First-principles data

When a Cu_Mn center in Mn2GeBr6 (C2/m, No. 12) (substituted fraction x = 1/8) is calculated with rVV10 (remark: doubtful: it relaxed to a cell whose proportions differ from the given one's by over 8%), the calculated maximum bandgap in the neighbourhood of the Fermi energy is 1.431 eV and the calculated energy gap between occupied and unoccupied states is 0.025 eV.
We ran HSE06 hybrid DFT on Ti5Pt3Ni2Ge5 (C2) and found that its calculated maximum bandgap in the neighbourhood of the Fermi energy is 1.013 eV and its calculated energy gap between occupied and unoccupied states is 1.013 eV.
As measured, GaAl2N3 (alloy, P63mc) has a band gap of 4.87 eV (film, optical transmittance and reflectance). We ran HISS on a V_N⁰ center (next to 4 Al) in GaAl2N3 (I-4m2, No. 119) (54 atoms/cell) and found that its calculated maximum bandgap in the neighbourhood of the Fermi energy is 3.281 eV, its calculated energy gap between occupied and unoccupied states is 0.000 eV, its total spin moment m_s of the cell is 1 μB and its largest on-site spin moment is 0.029 μB.
We ran r²SCAN+D3(BJ)-ATM on Bi substituting for Te (site 3 of 4) in Cd3SeTe2 (Cm) (1 in 12) and found that its calculated maximum bandgap in the neighbourhood of the Fermi energy is 0.598 eV and its calculated energy gap between occupied and unoccupied states is 0.000 eV.
When BaCe2ZnS5 (I4/mcm, No. 140) is calculated with r²SCAN0 (remark: doubtful), the calculated maximum bandgap in the neighbourhood of the Fermi energy is 2.555 eV.
Experimentally, ZrO2 (P42/nmc) has a band gap of 5.8 eV (tetragonal). We ran evGW0@r²SCAN on tetragonal ZrO2 and found that its calculated maximum bandgap in the neighbourhood of the Fermi energy is 5.871 eV and its calculated energy gap between occupied and unoccupied states is 5.871 eV.
When a S_F center in LiF2H (R-3m, No. 166) (substituted fraction x = 1/16) is calculated with WC, the calculated maximum bandgap in the neighbourhood of the Fermi energy is 4.849 eV and the calculated energy gap between occupied and unoccupied states is 0.000 eV.
When PBr5 (Pbcm, No. 57) is calculated with r²SCAN0, the calculated maximum bandgap in the neighbourhood of the Fermi energy is 3.622 eV and the calculated energy gap between occupied and unoccupied states is 3.622 eV.
In the lab, undoped La2MoO6 (I-42m) shows a band gap of 3.65 eV (powder, absorption edge from reflection spectrum). When a V_Mo⁰ center in La2MoO6 (P21/c, No. 14) (36 atoms/cell) is calculated with DFT (PBEsol) (remark: doubtful), the calculated maximum bandgap in the neighbourhood of the Fermi energy is 1.365 eV.
We ran vdW-DF-cx on a P_S center in AgBiSBr2 (Cmcm, No. 63) (substituted fraction x = 1/6) and found that its calculated maximum bandgap in the neighbourhood of the Fermi energy is 0.293 eV and its calculated energy gap between occupied and unoccupied states is 0.000 eV.
When a Se_S center (site 1 of 3) in Cu2ZnSnS4 (Pmn21, No. 31) (substituted fraction x = 1/16) is calculated with HISS (remark: doubtful), the calculated maximum bandgap in the neighbourhood of the Fermi energy is 1.659 eV.
When a Mg_Al center in YAlGeO5 (Pbam, No. 55) (substituted fraction x = 1/4) is calculated with AM05, the calculated maximum bandgap in the neighbourhood of the Fermi energy is 3.808 eV and the calculated energy gap between occupied and unoccupied states is 0.019 eV.
In the lab, undoped LiNbO3 (R3c) shows an optical gap of 3.7 eV (298 K). We ran WC on a K_Nb center in ilmenite-type LiNbO3 (R-3, No. 148) (substituted fraction x = 1/8) and found that its calculated maximum bandgap in the neighbourhood of the Fermi energy is 2.038 eV and its calculated energy gap between occupied and unoccupied states is 0.000 eV.
We ran HSE06 hybrid DFT on a C_N center in H4FeNBr3 (P63, No. 173) (substituted fraction x = 1/4) (remark: doubtful) and found that its calculated maximum bandgap in the neighbourhood of the Fermi energy is 1.633 eV.
We ran HSE06 hybrid DFT on Fr2GeAs2 (C2/c, No. 15) and found that its calculated maximum bandgap in the neighbourhood of the Fermi energy is 1.265 eV and its calculated energy gap between occupied and unoccupied states is 1.265 eV.
We ran RS-DDH on Li3AlGa2O6 (C2/m, No. 12) and found that its calculated maximum bandgap in the neighbourhood of the Fermi energy is 7.461 eV and its calculated energy gap between occupied and unoccupied states is 7.461 eV.
Measurements on undoped ZnSiP2 (I-42d) find a band gap of 2.14 eV (124 K, pseudodirect or indirect, weak, E perpendicular to c, possibly defect-related, absorption). We ran optB88-vdW on an Ir_Si center in chalcopyrite ZnSiP2 (substituted fraction x = 1/10) and found that its calculated maximum bandgap in the neighbourhood of the Fermi energy is 0.583 eV and its calculated energy gap between occupied and unoccupied states is 0.000 eV.
When a V_In⁰ center (site 4 of 7) in In7GaSe6S2 (Pm, No. 6) (32 atoms/cell) is calculated with HSE06+D3(BJ), the calculated maximum bandgap in the neighbourhood of the Fermi energy is 1.388 eV and the calculated energy gap between occupied and unoccupied states is 0.000 eV.
When Cd5S4Se (I-4, No. 82) is calculated with RS-DDH, the calculated maximum bandgap in the neighbourhood of the Fermi energy is 2.258 eV and the calculated energy gap between occupied and unoccupied states is 2.258 eV.
We ran DD-r²SCANH on a neutral Se vacancy (site 1 of 7) in Cd6Zn2SSe7 (P3m1) (48-atom cell) and found that its calculated maximum bandgap in the neighbourhood of the Fermi energy is 1.790 eV and its calculated energy gap between occupied and unoccupied states is 1.790 eV.
We ran vdW-DF-cx on a Ta_Nb center in RbB2NbO6 (Pmn21, No. 31) (substituted fraction x = 1/4) and found that its calculated maximum bandgap in the neighbourhood of the Fermi energy is 3.361 eV and its calculated energy gap between occupied and unoccupied states is 3.361 eV.
Experiment gives undoped Ag2CdSiS4 (Pmn21) a band gap of 2.56 eV (powder, diffuse reflectance). We ran DD-r²SCANH on a Sn_Si center in wurtz-stannite Ag2CdSiS4 (substituted fraction x = 1/4) and found that its calculated maximum bandgap in the neighbourhood of the Fermi energy is 2.471 eV and its calculated energy gap between occupied and unoccupied states is 2.471 eV.
We ran HSE06 hybrid DFT on a V_Ca⁰ center in SrCaSSe (R3m, No. 160) (28 atoms/cell) and found that its calculated maximum bandgap in the neighbourhood of the Fermi energy is 2.896 eV, its calculated energy gap between occupied and unoccupied states is 0.184 eV, its total spin moment m_s of the cell is 2 μB and its largest on-site spin moment is 0.428 μB.
When Hg3Zn2Te5 (Cm, No. 8) is calculated with HSE06 hybrid DFT, the calculated maximum bandgap in the neighbourhood of the Fermi energy is 0.562 eV and the calculated energy gap between occupied and unoccupied states is 0.562 eV.
When a Cl_O center (next to 1 Be) in K2BeO2 (P21/c, No. 14) (substituted fraction x = 1/16) is calculated with r2SCAN meta-GGA, the calculated maximum bandgap in the neighbourhood of the Fermi energy is 2.964 eV and the calculated energy gap between occupied and unoccupied states is 0.000 eV.
When a Zn_Br⁰ center in a sheet of ZnBr2 (36 atoms/cell) is calculated with HISS, the calculated maximum bandgap in the neighbourhood of the Fermi energy is 1.789 eV, the calculated energy gap between occupied and unoccupied states is 1.611 eV, the total spin moment m_s of the cell is 1 μB and the largest on-site spin moment is 0.131 μB.
Experimentally, undoped ZnMoO4 (wolframite, P2/c) has a band gap of 3.22 eV. When an As_Zn center in wolframite-type ZnMoO4 (substituted fraction x = 1/4) is calculated with DFT (PBEsol) (remark: doubtful), the calculated maximum bandgap in the neighbourhood of the Fermi energy is 1.473 eV.
We ran DD-r²SCANH on ScO2 (C2/m, No. 12) and found that its calculated maximum bandgap in the neighbourhood of the Fermi energy is 6.150 eV and its calculated energy gap between occupied and unoccupied states is 6.150 eV.
We ran HSE06 hybrid DFT on a V_H⁰ center in Cs2NaScH6 (Fm-3m, No. 225) (40 atoms/cell) and found that its calculated maximum bandgap in the neighbourhood of the Fermi energy is 2.956 eV, its calculated energy gap between occupied and unoccupied states is 1.110 eV, its total spin moment m_s of the cell is 1 μB and its largest on-site spin moment is 0.155 μB.
We ran DFT (PBEsol) on Sc substituting for W in WAlO4 (C2/m) (1 in 6) and found that its calculated maximum bandgap in the neighbourhood of the Fermi energy is 0.548 eV and its calculated energy gap between occupied and unoccupied states is 0.326 eV.
When a Mg_Zn center in Sr3ZnPtO6 (R-3c, No. 167) (substituted fraction x = 1/4) is calculated with HSE06 hybrid DFT, the calculated maximum bandgap in the neighbourhood of the Fermi energy is 4.496 eV and the calculated energy gap between occupied and unoccupied states is 4.496 eV.
When undoped ZrSiO4 (amorphous) is measured, the band gap is 6.0 eV. We ran HSE06 hybrid DFT on a Br_O center in reidite (ZrSiO4) (substituted fraction x = 1/16) and found that its calculated maximum bandgap in the neighbourhood of the Fermi energy is 3.838 eV, its calculated energy gap between occupied and unoccupied states is 1.043 eV, its total spin moment m_s of the cell is 1 μB and its largest on-site spin moment is 0.535 μB.